Computed values

| Compound | Symmetry | System | observed | Functional | Remark | Result |
|---|---|---|---|---|---|---|
| tausonite (TiSrO3) | - | - | a = 3.905 Å (cubic perovskite, bulk) | PBE | - | lattice constant a 3.935 Å |
| In2Ag2GeSe6 | Cc, monoclinic | - | a = 12.692, b = 7.492, c = 12.644 Å (on the paper's own axes) | AM05 | - | lattice constant a 12.796 Å; lattice constant b 7.557 Å; lattice constant c 12.707 Å; β angle 109.58 deg |
| YbPO4 | I41/amd, tetragonal | - | - | rev-vdW-DF2 | - | magnetic moment 0.17 μB/atom |
| Os2RbO6 β-pyrochlore | - | - | - | r²SCAN | - | formation energy from the elements -1.35 eV/atom |
| willemite (Zn2SiO4) | - | - | formation enthalpy = -1645 kJ/mol (willemite, 298 K) | revPBE+D3 | - | formation energy from the elements -1.94 eV/atom |
| AlCl3 | C2/m, monoclinic | - | a = 5.914, b = 10.234, c = 6.148 Å (diffraction structure refinement, on the paper's own axes) | PBE+D3 | - | lattice constant a 5.942 Å; lattice constant b 10.285 Å; lattice constant c 6.194 Å; β angle 108.18 deg |
| Ni2LuB2C | I4/mmm, tetragonal | - | - | rVV10 | - | magnetic moment 0.00 μB/atom |
| Ba2B6O13H4 | P21, monoclinic | - | - | BEEF-vdW | - | calculated direct band gap 5.44 eV |
| rutile CrO2 | P42/mnm, tetragonal | - | saturation moment per atom = 0.667 μB (0 K) | rev-vdW-DF2 | - | magnetic moment 0.67 μB/atom |
| CeB4 | P4/mbm, tetragonal | - | - | PBE | - | formation energy from the elements -0.62 eV/atom |
| ZnSm2BaO5 | Pnma, orthorhombic | structure relaxed with r2SCAN+D4 | - | r²SCAN | of the electrons alone, at long wavelengths | n 2.08; optical anisotropy Δn 0.0281 |
| Fe2As | P4/nmm, tetragonal | - | Debye temperature = 296 K (polycrystal, calorimetric, low-temperature specific heat) | AM05 | - | longitudinal elastic wave velocity 5.29 km s⁻¹; transverse sound velocity vt 2.37 km s⁻¹; Debye temperature θD 342 K |
| Tl2Hg3S4 | C2/c | - | volume = 25.07 Å³/atom (293 K, diffraction) | r²SCAN | - | V/N 26.9 Å³/atom |
| UO2 | Fm-3m, cubic | - | ordered moment = 1.74 μB (fluorite, for U) | rev-vdW-DF2 | - | m_spin(U) 1.68 μ_B |
| tetragonal CsO2 | I4/mmm | - | formation enthalpy = -289.5 kJ/mol, or -1 eV/atom (single crystal, 298 K) | HSE06 | - | formation energy from the elements -0.84 eV/atom |
| BiAgP2Se6 | R-3, rhombohedral | - | band gap = 1.6 eV (an indirect gap, at 20 K, by optical transmission, on a thin flake) | PBE0 | - | calculated band gap 2.93 eV |